Computed values

At the GAM level, the (100) surface plane of In<sub>2</sub>BSb<sub>3</sub> (I-4m2, #119) (8.5 Å slab) (remark: doubtful: it includes the strain energy of another functional's geometry) shows a surface energy per unit area of 0.22 J/m². At the HSE06@PBE level, ordered In<sub>0.5</sub>Ga<sub>0.5</sub>P (P3m1, #156) shows a calculated lowest direct bandgap of 1.353 eV. Experimentally, In0.5Ga0.5P (alloy, F-43m) has a band gap of 1.9 eV (295 K). At the HSE12s level, the (001) surface plane of SnCdK<sub>2</sub>S<sub>4</sub> (I-42m, #121) (13.4 Å slab) shows a calculated band gap of 1.13 eV. Experiment gives bulk SnCdK2S4 (monoclinic) a band gap of 2.2 eV. At the HISS level, a freestanding sheet of ZnYPS (R-3m, #166) (2 ML) shows a calculated band gap of 2.16 eV. According to r2SCAN meta-GGA, In replacing Ge (site 2 of 2) in Ge<sub>2</sub>Bi<sub>2</sub>Te<sub>5</sub> (R3m, #160) (1 of 8 replaced) (remark: doubtful: the moment doesn't fit the electron count, so bands are partly filled on this k-mesh) has a net spin magnetic moment per cell of 0.646 μB and a largest on-site spin moment of 0.078 μB. According to PET-OMat-S (machine-learned potential), RhFe<sub>7</sub>Mn<sub>4</sub>Si<sub>4</sub> (P-43m, #215) has a θ<sub>D</sub> from the mean sound velocity of 578.3 K. At the r²SCAN+D3(BJ) level, a sheet of HfTaSSe3 (Pm) (1 layer) shows a cleavage energy E<sub>cl</sub> of 0.39 J/m². At the vdW-DF-C09 level, the (010) surface plane of TiZr<sub>2</sub>N (Immm, #71) (4.1 Å slab) shows a mean density of states in a window of roughly ±0.2 eV centred on E<sub>F</sub> of 0.731 states/eV per atom. According to r²SCAN+rVV10, a neutral vacancy on the Co sublattice in ZnCoSb (F-43m, #216) (24-atom simulation cell) has a mean density of states in a window of roughly ±0.4 eV centred on E<sub>F</sub> of 0.671 states/eV per atom. At the r²SCAN+SOC level, the (0001) surface plane of gold (R-3m, #166) (21.4 Å slab) shows a mean density of states in a window of roughly ±0.2 eV centred on E<sub>F</sub> of 0.306 states/eV per atom. At the r²SCAN+D4 level, a neutral vacancy on the Sb sublattice (site 1 of 2) in Sb<sub>3</sub>Se<sub>4</sub> (R-3m, #166) (49-atom simulation cell) shows a mean density of states in a window of roughly ±0.4 eV centred on E<sub>F</sub> of 0.299 states/eV per atom. At the r2SCAN meta-GGA level, a thin (100)-oriented layer of Cu<sub>2</sub>YSi<sub>2</sub> (approx. thickness 8 Å, Ag instead of the outermost Cu) shows a vacuum work function of 4.39 eV. According to PET-MAD-S 1.6 (machine-learned potential), Ge replacing Sb (4-fold site) in InIr<sub>4</sub>Sr<sub>2</sub>Sb<sub>3</sub> (C222, #21) (1 of 9 replaced) has a substitutional energy of 0.17 eV. According to vdW-DF-C09, Al substituting for Ga (site 3 of 4) in Ga8PAs7 (P2) (1 in 16) (remark: doubtful: it includes the strain energy of another functional's geometry) has a substitutional energy of -0.35 eV. At the r2SCAN meta-GGA level, the (100) surface plane of PdBaSi<sub>3</sub> (I4mm, #107) (6.6 Å slab) shows a surface energy per unit area of 0.82 J/m². At the r2SCAN meta-GGA level, Zr replacing Hf in Pt<sub>2</sub>HfScLa (I-4m2, #119) (with 20% zirconium) shows a mean density of states in a window of roughly ±0.4 eV centred on E<sub>F</sub> of 0.820 states/eV per atom.